First-principles data

## O₆PbTi₂ (C2/m, no. 12)
HSE06 hybrid DFT results
calculated least direct gap: 2.54 eV
calculated band gap with spin-orbit coupling: 2.24 eV

## C₃N₂Ti₈ (C2/m, no. 12), silicon interstitial defect
r2SCAN meta-GGA results
change of the cell's net moment with one Si atom added: 0.00 μB

## Cd₈Cu₁₆Sn₇Te₃₂Ti (I4̄2m, no. 121)
r²SCAN+rVV10 results
volume: 29.6 Å³/atom

## Ge₂In₆O₉Pt (Fm3̄m, no. 225)
r2SCAN meta-GGA results
volume: 14.3 Å³/atom
measured: volume 14.14 Å³/atom (293 K, diffraction)

## Se₄SnSrZn (Fdd2, no. 43)
r²SCAN+rVV10 results
shear modulus: 20 GPa
Young's modulus: 50 GPa

## Pb₃SnTe₄(001) surface (P4/mmm, no. 123)
HSE06, as a correction to r²SCAN+rVV10 results
ionisation energy by HSE06: 4.38 eV
electron affinity by HSE06: 3.73 eV

## SrAl₂O₄ (strontium aluminate) (P6₃, no. 173), zinc interstitial defect
the study of a defect (r²SCAN, against HSE06's band edges) results
defect's formation energy in mid-gap, under the growth that favours it: 0.03 eV
interstitial's formation energy in mid-gap, from its element: 0.03 eV

## Ag₂CuSbTe₄ (I4̄2m, no. 121)
HSE06 hybrid DFT results
calculated band gap: 0.00 eV

## CTiV (I4̄2d, no. 122), cobalt interstitial defect
r2SCAN meta-GGA results
binding energy of one added Co atom: -1.22 eV
volume that one added Co atom takes up: 7.4 Å³
change of the cell's net moment with one Co atom added: 0.00 μB

## ordered AgTe₀.₅S₁.₅(001) surface (Cc, no. 9)
r²SCAN+rVV10 results
remark: may be polar
surface energy: 0.46 J/m2

## BrO₄TbW (P1̄, no. 2)
r2SCAN meta-GGA results
shear modulus: 23 GPa
Young's modulus: 58 GPa

## Al₂GaP₃ (Pmn2₁, no. 31)
r2SCAN meta-GGA results
bulk modulus: 90 GPa

## ordered Mg₀.₅Cd₀.₅O (R3̄m, no. 166)
a fit to the RPA's screening (on r²SCAN's bands) results
inverse range of the screening: 1.44 Å⁻¹

## β-zinc diphosphide (P2₁/c, no. 14), cobalt interstitial defect
r²SCAN, against HSE06's band edges results
defect's donor level, below the conduction-band bottom: 0.90 eV
defect's acceptor level, above the valence-band top: 1.44 eV
defect's deepest level, from the nearer band edge: 0.55 eV

## NiScZn (Pnma, no. 62)
r²SCAN+rVV10 results
magnetic moment: 0.00 μB/atom

## Al₃Ca₂Sn(112̄3) surface (R3̄m, no. 166)
r2SCAN meta-GGA results
surface energy: 0.91 J/m2

## Bi7ReSb24Se48 (Cm)
r²SCAN+rVV10 results
calculated band gap: 0.27 eV

## C₂HfNb (R3̄m, no. 166)
RPA on RPBE's orbitals, for r²SCAN+rVV10's lowest face results
surface energy by the RPA: 1.97 J/m²

## Hg₂In₂S(112̄0) surface (R3̄m, no. 166)
r²SCAN+rVV10 results
work function: 4.06 eV

## Pd₁₃Sn₂ (P1̄, no. 2)
r²SCAN+rVV10 results
remark: 64% if the elements aren't told apart
share of the equilibrium shape on its main form of face: 17 %

## AuGeLi₂ (F4̄3m, no. 216)
r²SCAN+rVV10 results
bulk modulus: 75 GPa

## CaFe2O4-type strontium yttrium oxide(001) surface
band alignment in G0W0 (on r²SCAN's bands) results
ionisation energy by G0W0 at the most stable face: 6.96 eV
electron affinity by G0W0: 0.91 eV

## O₄Rb₅Y(101) surface (Pmmn, no. 59)
r2SCAN meta-GGA results
surface energy: 0.29 J/m2

## As₂Bi₄Cd₃(010) surface (P1̄, no. 2)
r²SCAN+rVV10 results
surface energy: 0.43 J/m2

## CTh₂(101̄7) surface (R3̄m, no. 166)
r2SCAN meta-GGA results
surface energy: 0.98 J/m2

## Cu₂Ge₂La(112) surface (I4/mmm, no. 139)
r2SCAN meta-GGA results
surface energy: 1.21 J/m2

## In16SnGe7Te32 (I-4)
HSEsol results
formation energy: -0.22 eV/atom

## Ir₃Ru₄(101̄1) surface (R3̄m, no. 166)
r2SCAN meta-GGA results
surface energy: 2.87 J/m2

## C₃NbZr₂ (P3̄m1, no. 164)
r2SCAN meta-GGA results
shear modulus: 192 GPa
Young's modulus: 461 GPa

## AlCo₄Fe (P3m1, no. 156)
r²SCAN+rVV10 results
density: 7.82 g/cm³
energy above competing phases: 38 meV/atom
cohesive energy: 4.99 eV/atom
states at Fermi level: 0.63 per eV per atom

## CoSe₄V₂ (C2/m, no. 12)
r2SCAN meta-GGA results
elongation of the equilibrium shape: 1.13
flatness of the equilibrium shape: 1.33
share of the equilibrium shape on its main form of face: 44 %
mean surface energy of the equilibrium shape: 0.47 J/m²
formation energy of a 5 nm particle: -0.713 eV per atom
sphericity of the equilibrium shape: 0.84

## HgCd2Te3 (Cc), interstitial Al
a hydrogen-like model (on r²SCAN+rVV10's band mass) results
remark: a hydrogen-like estimate
defect's donor level, below the conduction-band bottom: 0.01 eV